With DFT-r2SCAN, we obtain for Cu2MgY2 [P4/mbm, #127] a thermal expansion at 300 K (a) of 7.6 ppm/K, a thermal expansion at 300 K (b) of 7.6 ppm/K and a thermal expansion at 300 K (c) of 26.0 ppm/K.
Calculations on chalcopyrite ZnGeAs2 with DFT-r2SCAN yield a thermal expansion at 300 K (a) of 7.6 ppm/K, a thermal expansion at 300 K (b) of 7.6 ppm/K and a thermal expansion at 300 K (c) of 6.4 ppm/K.
With DFT-r2SCAN, we obtain for InCo2Zr2 [P4/mbm, #127] a thermal expansion at 300 K (a) of 8.6 ppm/K, a thermal expansion at 300 K (b) of 8.6 ppm/K and a thermal expansion at 300 K (c) of 10.5 ppm/K.
With DFT-r2SCAN, we obtain for NbGaO4 [C2/m, #12] a thermal expansion at 300 K (a) of 7.1 ppm/K, a thermal expansion at 300 K (b) of -1.3 ppm/K and a thermal expansion at 300 K (c) of 6.5 ppm/K.
With DFT-r2SCAN, we obtain for CoYGe [Pnma, #62] a thermal expansion at 300 K (a) of 10.6 ppm/K, a thermal expansion at 300 K (b) of 8.8 ppm/K and a thermal expansion at 300 K (c) of 17.0 ppm/K.
Calculations on PtCoO2 delafossite with r2SCAN+U yield a thermal expansion at 300 K (a) of 6.6 ppm/K, a thermal expansion at 300 K (b) of 6.6 ppm/K and a thermal expansion at 300 K (c) of 3.1 ppm/K.
With r2SCAN+rVV10, we obtain for graphite (C) [P6_3/mmc, #194] a thermal expansion at 300 K (a) of -1.3 ppm/K, a thermal expansion at 300 K (b) of -1.3 ppm/K and a thermal expansion at 300 K (c) of 24.0 ppm/K. Measurements on C (P63/mmc) find a linear thermal expansion coefficient of 1 10⁻⁶/K (graphite, in the basal plane, mean coefficient) and a linear thermal expansion coefficient of 27 10⁻⁶/K (graphite, along c, 293 K).
Calculations on kyawthuite (BiSbO4) with DFT-r2SCAN yield a thermal expansion at 300 K (a) of 5.3 ppm/K, a thermal expansion at 300 K (b) of 5.1 ppm/K and a thermal expansion at 300 K (c) of 12.5 ppm/K.
Calculations on epsilon-SnCu3 [Pmmn, #59] with DFT-r2SCAN yield a thermal expansion at 300 K (a) of 15.7 ppm/K, a thermal expansion at 300 K (b) of 25.0 ppm/K and a thermal expansion at 300 K (c) of 17.0 ppm/K. As measured, it has a linear thermal expansion coefficient of 19 10⁻⁶/K (polycrystal, 293 K, push-rod dilatometry from -50 to 200 C).
With DFT-r2SCAN, we obtain for Ba3V2O8 [R-3m] a thermal expansion at 300 K (a) of 22.0 ppm/K, a thermal expansion at 300 K (b) of 22.0 ppm/K and a thermal expansion at 300 K (c) of 2.1 ppm/K.
Calculations on CrWO4 [Cmmm] with r2SCAN+U yield a thermal expansion at 300 K (a) of 2.5 ppm/K, a thermal expansion at 300 K (b) of 3.6 ppm/K and a thermal expansion at 300 K (c) of 4.8 ppm/K.
With DFT-r2SCAN, we obtain for ordered ZnSe0.5S0.5 [P3m1, #156] a thermal expansion at 300 K (a) of 8.1 ppm/K, a thermal expansion at 300 K (b) of 8.1 ppm/K and a thermal expansion at 300 K (c) of 6.8 ppm/K.
Calculations on orthorhombic MgSiN2 [Pna2_1, #33] with DFT-r2SCAN yield a thermal expansion at 300 K (a) of 2.7 ppm/K, a thermal expansion at 300 K (b) of 6.3 ppm/K and a thermal expansion at 300 K (c) of 2.9 ppm/K. In the lab, it shows a linear thermal expansion coefficient of 3.82 10⁻⁶/K (polycrystal, 300 K) and a linear thermal expansion coefficient of 4 10⁻⁶/K (along c, 300 K, neutron powder diffraction).
With DFT-r2SCAN, we obtain for Al3Ti [I4/mmm, #139] a thermal expansion at 300 K (a) of 9.7 ppm/K, a thermal expansion at 300 K (b) of 9.7 ppm/K and a thermal expansion at 300 K (c) of 11.6 ppm/K.
Calculations on corundum-type Mg4Ta2O9 [P-3c1] with DFT-r2SCAN yield a thermal expansion at 300 K (a) of 7.9 ppm/K, a thermal expansion at 300 K (b) of 7.9 ppm/K and a thermal expansion at 300 K (c) of 9.0 ppm/K.
With DFT-r2SCAN, we obtain for NiAs-type TiSb [P6_3/mmc, #194] a thermal expansion at 300 K (a) of 5.0 ppm/K, a thermal expansion at 300 K (b) of 5.0 ppm/K and a thermal expansion at 300 K (c) of 16.9 ppm/K.